First-principles data

## Ca4S3O [Pm-3m]
PET-MAD-S 1.6 (machine-learned potential) results
bulk elastic modulus: 66 GPa

## InAl2AsSb2 [I-4m2]
DFT-PBEsol results
bulk elastic modulus: 55 GPa

## TaWMoC2 [R3m]
PET-MAD-S 1.6 (machine-learned potential) results
bulk elastic modulus: 268 GPa

## LaSe [Fm-3m], on the lattice of LaS
DFT-PBEsol results
bulk elastic modulus: 124 GPa
lab value: unstrained LaSe (Fm-3m): bulk modulus = 74 GPa

## wurtzite GaP [P63mc]
DFT-PBEsol results
bulk elastic modulus: 84 GPa
lab value: GaP (F-43m): bulk modulus = 89.3 GPa

## cubic BaSnO3 [Pm-3m], at 5 GPa
PET-OMAD-S (machine-learned potential) results
bulk elastic modulus: 173 GPa
lab value: BaSnO3 (cubic, Pm-3m) at ambient pressure: bulk modulus = 146 GPa (ceramic)

## hexagonal close-packed Lu, at 1.5 GPa
DFT-PBEsol results
bulk elastic modulus: 56 GPa
lab value: Lu (P63/mmc) at ambient pressure: bulk modulus = 47.6 GPa (CRC handbook value)

## LiYS2 [R-3m]
PET-OMAD-S (machine-learned potential) results
bulk elastic modulus: 51 GPa

## fluorite-type PtGa2 [Fm-3m]
DFT-r2SCAN results
bulk elastic modulus: 133 GPa

## K4Cl3F [Pm-3m]
DFT-PBE results
bulk elastic modulus: 18 GPa

## TiHfCP [P4/mmm]
SevenNet-0 (machine-learned potential) results
bulk elastic modulus: 193 GPa

## 3C-SiC, at 5 GPa
DFT-PBEsol results
bulk elastic modulus: 240 GPa
lab value: SiC (cubic, F-43m) at ambient pressure: bulk modulus = 225 GPa

## Al2SbP [R-3m]
PET-OMAD-S (machine-learned potential) results
bulk elastic modulus: 80 GPa

## MgZnO2 [P-4m2], -0.8% biaxial strain in the (100) plane
DFT-PBEsol results
bulk elastic modulus: 137 GPa

## TaAlN2 [P3m1]
MACE-MPA-0 (machine-learned potential) results
bulk elastic modulus: 225 GPa

## MgNiAs [F-43m]
DFT-PBEsol results
bulk elastic modulus: 103 GPa

## LuBi2O4Cl [P4/mmm]
PET-OMAD-S (machine-learned potential) results
bulk elastic modulus: 72 GPa

## BeZnSeTe [R3m], -3% biaxial strain in the (0001) plane
DFT-PBEsol results
bulk elastic modulus: 76 GPa

## PdTi [P4/mmm]
DFT-PBEsol results
bulk elastic modulus: 176 GPa

## ZnSe [P63/mmc]
DFT-PBEsol results
bulk elastic modulus: 82 GPa
lab value: ZnSe (F-43m): bulk modulus = 64 GPa

## TaTiC2 [P4/mmm]
DFT (LDA) results
bulk elastic modulus: 325 GPa

## Al2SbAs [P-4m2]
PET-OMAD-S (machine-learned potential) results
bulk elastic modulus: 58 GPa

## NiCuRu [P3m1]
DFT-PBEsol results
bulk elastic modulus: 235 GPa

## Ta3AlC [Pm-3m]
DFT-PBEsol results
bulk elastic modulus: 221 GPa

## rutile-type OsO2
DFT-PBEsol results
bulk elastic modulus: 314 GPa

## TiSiO4 [I-4m2]
PET-OMat-S (machine-learned potential) results
bulk elastic modulus: 203 GPa

## Heusler TiCu2Al
DFT-PBEsol results
bulk elastic modulus: 148 GPa

## wurtzite ZnS [P63mc], at 4 GPa
DFT-PBEsol results
bulk elastic modulus: 97 GPa
lab value: ZnS (P63mc) at ambient pressure: bulk modulus = 76 GPa (single crystal)

## Mo3Ag [Pm-3m]
DFT-PBEsol results
bulk elastic modulus: 245 GPa

## rocksalt SrTe [Fm-3m]
DFT-PBEsol results
bulk elastic modulus: 36 GPa
lab value: bulk modulus = 40 GPa

## zinc-blende BeS [F-43m]
PET-OMAD-S (machine-learned potential) results
bulk elastic modulus: 93 GPa
lab value: bulk modulus = 105 GPa

## CsCl-type MgPd [Pm-3m]
DFT-PBEsol results
bulk elastic modulus: 106 GPa